{"compound": "calcium magnesium silicide", "space_group": "No. 62", "method": "DFT (PBE)", "longitudinal sound speed [km/s]": 6.83, "transverse acoustic velocity [km/s]": 4.24, "θD [K]": 489}
{"compound": "tetraberyllium boride", "space_group": "No. 129", "method": "HSE06+D3", "unit-cell edge length a [Å]": 3.286, "lattice parameter c [Å]": 6.892, "experiment": "a = 3.369, c = 7.05 Å (diffraction)"}
{"compound": "rock salt lithium chloride", "system": "at the r2SCAN+D4 geometry", "method": "DFT (r2SCAN)", "optical dielectric constant": 2.84, "experiment": "electronic permittivity = 2.7 (rocksalt, long-wavelength electronic)"}
{"compound": "Cs2AgVS4 (cesium silver vanadium sulfide)", "space_group": "No. 70", "system": "at the r2SCAN+rVV10 geometry", "method": "DD-r2SCANH with spin-orbit coupling", "computed Eg [eV]": 3.25}
{"compound": "ottemannite ditin trisulfide", "method": "PET-OMATPES (a learned potential that was trained on r2SCAN), at its own relaxed structure and not DFT's", "formation energy [eV/atom]": -0.47, "experiment": "formation enthalpy = -263.6 kJ/mol (orthorhombic, 298 K)"}
{"compound": "gamma-copper monochloride", "method": "DFT-LDA", "K0 [GPa]": 74, "experiment": "bulk modulus = 38.1 GPa (powder, high-pressure neutron diffraction)"}
{"compound": "hcp Mg", "space_group": "P63/mmc", "method": "PET-OMAD, harmonic, on a structure that the potential relaxed and DFT didn't", "remark": "the same as without the splitting, since it has no polar mode", "maximum phonon frequency at Γ with the non-analytical term correction [cm-1]": 251}
{"compound": "UAs2", "space_group": "P4/nmm", "method": "revPBE+D3", "μ_spin(U) [μB]": 1.32, "experiment": "ordered moment = 1.61 μB (for U)"}
{"compound": "barite-type barium chromate(VI)", "method": "rVV10", "V/N [Å3/atom]": 15.5, "experiment": "volume = 15.38 Å³/atom (diffraction)"}
{"compound": "B2 GdRh", "method": "RPBE", "V/N [Å3/atom]": 21.4, "experiment": "volume = 20.27 Å³/atom (diffraction)"}
{"compound": "Na2SrGeS4", "space_group": "No. 161", "method": "r2SCAN+D4", "unit-cell edge length a [Å]": 23.540, "lattice parameter c [Å]": 6.921, "experiment": "a = 23.543, c = 6.946 Å (296 K, diffraction)"}
{"compound": "tetragonal CsPb2Br5", "space_group": "No. 140", "system": "at the r2SCAN+rVV10 geometry", "method": "G₀W₀@HSE06", "computed Eg [eV]": 4.99, "experiment": "optical gap = 3.4 eV (tetragonal layered, single crystal, UV-vis absorption)"}